crystal	symmetry	theory	result	measured
LaAuSb$_2$	P4/nmm, no. 129	revPBE+D3	C$_{33}$ 92.9 GPa; C$_{44}$ 40.3 GPa; C$_{66}$ 53.3 GPa	-
MgCu$_2$ Laves phase	-	r2SCAN+D3	C$_{33}$ 157 GPa; C$_{44}$ 52.6 GPa; C$_{66}$ 52.6 GPa	C44 42.3 GPa
tetragonal LiYF$_4$	-	BEEF-vdW	C$_{33}$ 145 GPa; C$_{44}$ 37.5 GPa; C$_{66}$ 26.9 GPa	C33 156 GPa (ultrasonic), C44 40.9 GPa (single crystal), C66 17.7 GPa (tetragonal, single crystal, 298 K)
Rb	Im$\bar{3}$m, no. 229	revTPSS	C$_{33}$ 3.0 GPa; C$_{44}$ 2.1 GPa; C$_{66}$ 2.1 GPa	C44 1.71 GPa (cubic, single crystal, 170 K)
body-centered cubic K	-	revTPSS	C$_{33}$ 3.9 GPa	-